compound; symmetry; case; theory; remark; result; measured
Sc4InAl2N7; Cm; neutral nitrogen vacancy (site 5 of 7), 42-atom host supercell; DFT-r2SCAN; -; "computed widest gap in the density of states around EF 1.207 eV; computed HOMO-LUMO gap 0.000 eV"; -
ZrOsAs; P31m; neutral C interstitial, 27-atom cell; r²SCAN+SOC; -; average DOS within approximately ±0.4 eV of the Fermi level 0.357 states/eV per atom; -
TiRhAs; P-62m; -; DFT-PBEsol; -; average volume per atom 14.7 Å3/atom; TiRhAs (Pnma): volume 14.88 Å³/atom (diffraction)
cubic perovskite BaNbO3; Pm-3m; ytterbium atom occupying a barium lattice site, 1-in-8 replacement; DFT-HSE06; doubtful: it includes the strain energy of another functional's geometry; energy of substitution 0.87 eV; -
Nb2MoGe6; C222; (001) facet, 20.1 Å thick film; DFT-HSE06; -; computed band gap Eg 0.00 eV; -
Ti2MoCu; Fm-3m; neutral copper vacancy, 32-atom host supercell; DFT-r2SCAN; -; average DOS within approximately ±0.4 eV of the Fermi level 0.764 states/eV per atom; -
ScPd2Cu; P4/mmm; -; DFT-PBEsol; -; average DOS within approximately ±0.4 eV of the Fermi level 0.393 states/eV per atom; -
SrCu7O12; Im-3; Fe substituting for Cu (4-fold site), 1 in 14; DFT-PBEsol; -; energy of substitution -2.27 eV; -
Ti2SbS; R3m; arsenic atom occupying an antimony lattice site, 1-in-16 replacement; DFT (LDA); doubtful: it includes the strain energy of another functional's geometry; energy of substitution -0.52 eV; -
SrMgZnGa2; I-4m2; -; DFT-r2SCAN; -; E_form -0.40 eV per atom; -
Ni8Sb; I4/mmm; (110) surface, 10.6 Å film; DFT-HSE06; -; net magnetic moment μ 0.54 μB/atom; -
ScIn2N3; P3m1; -; DFT-r2SCAN; -; conduction-band effective mass 0.16 m_e; -
Ca3Mg3Pd5AuGa6; P31m; far configuration; HISS; doubtful: it includes the strain energy of another functional's geometry; defect pairing energy (negative when pairing is favourable) -0.006 eV; -
TaRu2Rh; P4/mmm; neutral Rh-on-Ta antisite, 32-atom cell; DFT-r2SCAN; -; average DOS within approximately ±0.4 eV of the Fermi level 0.905 states/eV per atom; -
Zn3SiGe2C3S3; P31m; -; WC; -; hole eff. mass (directional harmonic avg.) 0.513 m_e; -
Ruddlesden–Popper NaPrTiO4; -; -; DFT-HSE06; -; "average DOS within approximately ±0.4 eV of the Fermi level 0.296 states/eV per atom; spin polarization near the Fermi level 99.97 %; highest spin moment of any atom 1.860 Bohr magnetons"; -